{"formula": "Co₄MoHf", "sg": "No. 216", "xc": "PET-OMat-S (machine-learned potential)", "shear modulus (Hill average) [GPa]": 81.48, "Young's modulus (Hill average) [GPa]": 212.3, "elastic constant C11 [GPa]": 277.4, "elastic constant C12 [GPa]": 130.8, "elastic constant C44 [GPa]": 87.44}
{"formula": "α-aluminum", "experiment": "shear modulus 27.2 GPa (A1 (fcc), polycrystal), Young's modulus 70 GPa (thin rod), C11 108 GPa (fcc), C12 61 GPa (single crystal, 300 K), C44 28 GPa (fcc)", "xc": "MACE-MPA-0 (machine-learned potential)", "shear modulus (Hill average) [GPa]": 27.56, "Young's modulus (Hill average) [GPa]": 74.33, "elastic constant C11 [GPa]": 115.0, "elastic constant C12 [GPa]": 65.06, "elastic constant C44 [GPa]": 29.42}
{"formula": "L12 AuAg₃", "sg": "No. 221", "xc": "PET-OMat-S (machine-learned potential)", "shear modulus (Hill average) [GPa]": 23.43, "Young's modulus (Hill average) [GPa]": 65.04, "elastic constant C11 [GPa]": 113.6, "elastic constant C12 [GPa]": 88.06, "elastic constant C44 [GPa]": 35.17, "Poisson's ratio (Hill average)": 0.388}
{"formula": "zinc-blende SiGe", "sg": "F-43m", "xc": "Tersoff (force field)", "shear modulus (Hill average) [GPa]": 56.96, "Young's modulus (Hill average) [GPa]": 140.1, "energy relative to the Pmm2 structure [meV/atom]": 1.24, "Poisson's ratio (Hill average)": 0.230, "Vickers hardness (empirical estimate) [GPa]": 8.601, "longitudinal speed of sound in a polycrystal [km/s]": 6.424}
{"formula": "Ba₈Sb₄OH₂", "sg": "No. 139", "xc": "MACE-MPA-0 (machine-learned potential)", "shear modulus (Hill average) [GPa]": 17.13, "Young's modulus (Hill average) [GPa]": 42.81, "elastic constant C11 [GPa]": 58.89, "elastic constant C12 [GPa]": 17.77, "elastic constant C13 [GPa]": 11.93, "elastic constant C33 [GPa]": 55.98}
{"formula": "ordered Cd₀.₅Zn₀.₅S₀.₅Se₀.₅", "sg": "No. 25", "xc": "MACE-MPA-0 (machine-learned potential)", "shear modulus (Hill average) [GPa]": 19.63, "Young's modulus (Hill average) [GPa]": 52.31, "Poisson's ratio (Hill average)": 0.333, "longitudinal speed of sound in a polycrystal [km/s]": 4.027, "transverse speed of sound in a polycrystal [km/s]": 2.016, "elastic Debye temperature [K]": 230.8}
{"formula": "wurtzite beryllium selenide", "xc": "PET-OMat-S (machine-learned potential)", "shear modulus (Hill average) [GPa]": 54.67, "Young's modulus (Hill average) [GPa]": 132.1, "energy relative to the zinc blende structure [meV/atom]": 6.27, "Poisson's ratio (Hill average)": 0.208, "longitudinal speed of sound in a polycrystal [km/s]": 5.942, "transverse speed of sound in a polycrystal [km/s]": 3.607}
{"formula": "Li₂SeO₃", "sg": "No. 9", "xc": "MACE-MPA-0 (machine-learned potential)", "shear modulus (Hill average) [GPa]": 27.47, "Young's modulus (Hill average) [GPa]": 69.85, "Poisson's ratio (Hill average)": 0.271, "longitudinal speed of sound in a polycrystal [km/s]": 5.216, "transverse speed of sound in a polycrystal [km/s]": 2.922, "elastic Debye temperature [K]": 421.6}
{"formula": "Sc₃BiN₄", "sg": "No. 12", "xc": "PET-OMAD-S (machine-learned potential)", "shear modulus (Hill average) [GPa]": 112.2, "Young's modulus (Hill average) [GPa]": 275.6, "Poisson's ratio (Hill average)": 0.228, "longitudinal speed of sound in a polycrystal [km/s]": 6.919, "transverse speed of sound in a polycrystal [km/s]": 4.105, "elastic Debye temperature [K]": 583.7}
{"formula": "chalcopyrite silver gallium selenide", "experiment": "C11 80.1 GPa (inelastic neutron scattering), C12 51.6 GPa (inelastic neutron scattering), C13 52.6 GPa (inelastic neutron scattering)", "xc": "r²SCAN", "shear modulus (Hill average) [GPa]": 17.59, "Young's modulus (Hill average) [GPa]": 47.93, "elastic constant C11 [GPa]": 77.80, "elastic constant C12 [GPa]": 50.05, "elastic constant C13 [GPa]": 50.52}
{"formula": "galena (lead sulfide)", "experiment": "shear modulus 33 GPa (cubic, polycrystal, 293 K, isotropic average from single-crystal data), Young's modulus 71.5 GPa (galena), C11 127 GPa (rock salt, 300 K), C12 28.9 GPa (galena, 298 K), C44 25 GPa (galena, single crystal, 298 K)", "xc": "GGA-PBE", "shear modulus (Hill average) [GPa]": 30.32, "Young's modulus (Hill average) [GPa]": 76.39, "elastic constant C11 [GPa]": 125.5, "elastic constant C12 [GPa]": 16.77, "elastic constant C44 [GPa]": 20.06}
{"formula": "ScGa2AlO6", "sg": "R3", "xc": "GGA-PBE", "shear modulus (Hill average) [GPa]": 87.51, "Young's modulus (Hill average) [GPa]": 227.8, "elastic constant C11 [GPa]": 346.4, "elastic constant C12 [GPa]": 158.9, "elastic constant C13 [GPa]": 107.1}
{"formula": "V₂GdGe₂", "sg": "No. 139", "xc": "PET-OMat-S (machine-learned potential)", "shear modulus (Hill average) [GPa]": 48.56, "Young's modulus (Hill average) [GPa]": 127.3, "elastic constant C11 [GPa]": 133.3, "elastic constant C12 [GPa]": 113.2, "elastic constant C13 [GPa]": 76.32, "elastic constant C33 [GPa]": 219.0}
{"formula": "ordered MgHf₀.₅Zr₀.₅Si", "sg": "No. 164", "xc": "SevenNet-l3i5 (machine-learned potential)", "shear modulus (Hill average) [GPa]": 23.09, "Young's modulus (Hill average) [GPa]": 63.21, "elastic constant C11 [GPa]": 101.2, "elastic constant C12 [GPa]": 81.44, "elastic constant C13 [GPa]": 58.92, "elastic constant C33 [GPa]": 119.6}
{"formula": "AgCu3Co2Bi2", "sg": "R3m", "xc": "MACE-MPA-0 (machine-learned potential)", "shear modulus (Hill average) [GPa]": 18.19, "Young's modulus (Hill average) [GPa]": 49.86, "elastic constant C11 [GPa]": 107.8, "elastic constant C12 [GPa]": 69.93, "elastic constant C13 [GPa]": 43.33, "elastic constant C33 [GPa]": 72.60}
{"formula": "Ge3C", "sg": "P3m1", "xc": "PET-MAD-S 1.6 (machine-learned potential)", "shear modulus (Hill average) [GPa]": 59.38, "Young's modulus (Hill average) [GPa]": 147.4, "elastic constant C11 [GPa]": 164.8, "elastic constant C12 [GPa]": 49.14, "elastic constant C13 [GPa]": 50.14, "elastic constant C33 [GPa]": 236.7}
{"formula": "CdZn6O7", "sg": "Imm2", "xc": "MACE-MPA-0 (machine-learned potential)", "shear modulus (Hill average) [GPa]": 36.56, "Young's modulus (Hill average) [GPa]": 99.58}
{"formula": "Cs₂LiLaCl₆ (CLLC)", "sg": "No. 123", "xc": "PET-MAD-S 1.6 (machine-learned potential)", "shear modulus (Hill average) [GPa]": 11.29, "Young's modulus (Hill average) [GPa]": 28.47, "elastic constant C11 [GPa]": 34.52, "elastic constant C12 [GPa]": 10.43, "elastic constant C13 [GPa]": 10.07, "elastic constant C33 [GPa]": 50.47}
{"formula": "VTaNbC3", "sg": "C2/m", "case": "C2/m order with 67% unlike pairs", "xc": "PET-OMat-S (machine-learned potential)", "shear modulus (Hill average) [GPa]": 181.2, "Young's modulus (Hill average) [GPa]": 449.9, "Poisson's ratio (Hill average)": 0.241, "longitudinal speed of sound in a polycrystal [km/s]": 7.506, "transverse speed of sound in a polycrystal [km/s]": 4.383, "elastic Debye temperature [K]": 659.1}
{"formula": "ordered Hg₀.₅Mg₀.₅S", "sg": "No. 8", "xc": "PET-OMAD-S (machine-learned potential)", "shear modulus (Hill average) [GPa]": 15.04, "Young's modulus (Hill average) [GPa]": 41.45}
{"formula": "PtSn₃S₈", "sg": "No. 166", "xc": "PET-OMAD-S (machine-learned potential)", "shear modulus (Hill average) [GPa]": 23.62, "Young's modulus (Hill average) [GPa]": 59.35, "elastic constant C11 [GPa]": 71.64, "elastic constant C12 [GPa]": 23.27, "elastic constant C13 [GPa]": 22.56, "elastic constant C33 [GPa]": 86.82}
{"formula": "GdNiSb", "sg": "F-43m", "xc": "PET-OMat-S (machine-learned potential)", "shear modulus (Hill average) [GPa]": 54.47, "Young's modulus (Hill average) [GPa]": 134.9, "elastic constant C11 [GPa]": 180.6, "elastic constant C12 [GPa]": 38.39, "elastic constant C44 [GPa]": 45.54, "Poisson's ratio (Hill average)": 0.238}
{"formula": "Ga2AlAs3", "sg": "P3m1", "xc": "GFN1-xTB (tight binding)", "shear modulus (Hill average) [GPa]": 28.22, "Young's modulus (Hill average) [GPa]": 72.74, "elastic constant C11 [GPa]": 98.93, "elastic constant C12 [GPa]": 37.62, "elastic constant C13 [GPa]": 34.33, "elastic constant C33 [GPa]": 106.3}
{"formula": "Zn₄Hg₂Se₃Te₃", "sg": "No. 156", "xc": "GGA-PBEsol", "remark": "doubtful", "shear modulus (Hill average) [GPa]": 17.90, "Young's modulus (Hill average) [GPa]": 48.11, "elastic constant C11 [GPa]": 71.77, "elastic constant C12 [GPa]": 42.67, "elastic constant C13 [GPa]": 33.71, "elastic constant C33 [GPa]": 100.9}